Mo<sub>2</sub>CuC in P6<sub>3</sub>/mmc, at the lattice parameters of Nb<sub>2</sub>CuC by r²SCAN → calculated band-gap energy 0.00 eV
TiIr in Cmmm by PET-OMat-S (machine-learned potential) → atomic volume 15.1 A^3/atom; vs measured: TiIr (P4/mmm): volume 15.21 Å³/atom (diffraction)
CaCo<sub>2</sub>P<sub>2</sub> in I4/mmm by BEEF-vdW → DOS near E<sub>F</sub> (about ±0.2 eV) 0.528 states/eV per atom, spin polarization P close to the Fermi level 25.45 %, maximum spin magnetic moment on a single atom 0.607 μ_B; vs measured: ordered moment 0.32 μB (for Co, by neutron diffraction, on a powder)
CdAlSbTe in R3m by PBEsol on HSE06 bands + SOC → one-third of the trace of the electron mobility tensor at 300 K 2233 cm²/(V s), basal-plane electron mobility at 300 K 2341 cm²/(V s), 300 K electron mobility along the crystallographic c-axis 2018 cm²/(V s), μ<sub>p</sub> at 300 K (isotropic average) 292.1 cm²/(V s), hole mobility perpendicular to the c axis at 300 K 372.4 cm²/(V s), 300 K hole mobility along the crystallographic c axis 131.3 cm²/(V s)
LaBrI<sub>2</sub> in P2<sub>1</sub>/m by vdW-DF-cx → atomic volume 34.6 A^3/atom
Ru<sub>7</sub>Rh in Cmm2 by GGA-PBEsol → λ<sub>e</sub>-ph 0.434, electron mean free path at 300 K 7.096 nm
Ca3As2P in P-62m, +1.5% uniaxial strain along [0001], other dimensions held by SevenNet-0 (machine-learned potential) (remark: without LO-TO splitting) → highest phonon wavenumber at q = 0 (without LO–TO splitting) 379 cm⁻¹
zinc-blende CdTe in F-43m, +4.5% uniaxial strain along [110] by SCAN+rVV10 → calculated band-gap energy 0.85 eV; vs measured: unstrained CdTe (sphalerite, F-43m): band gap 1.5 eV (at Γ)
RhCu<sub>2</sub>Al in P4/mmm by r²SCAN → atomic volume 12.5 A^3/atom
Pt<sub>3</sub>Pd in I4/mmm, (001)-plane biaxial strain: -1.5% by r2SCAN+SOC → DOS near E<sub>F</sub> (about ±0.2 eV) 1.580 states/eV per atom, Fermi velocity averaged over the Fermi surface 3.029 10⁵ m/s, strain energy 4.981 meV atom⁻¹, average in-plane stress (tensile positive) -3.749 GPa
Ca2NiAuIn4 in Amm2 by MACE-MPA-0 (machine-learned potential) → formation enthalpy -0.45 eV per atom
ordered In<sub>0.5</sub>Ga<sub>0.5</sub>N in P3m1, -3% uniaxial strain parallel to [0001] by GGA-PBEsol (remark: without LO-TO splitting) → highest phonon wavenumber at q = 0 (without LO–TO splitting) 661 cm⁻¹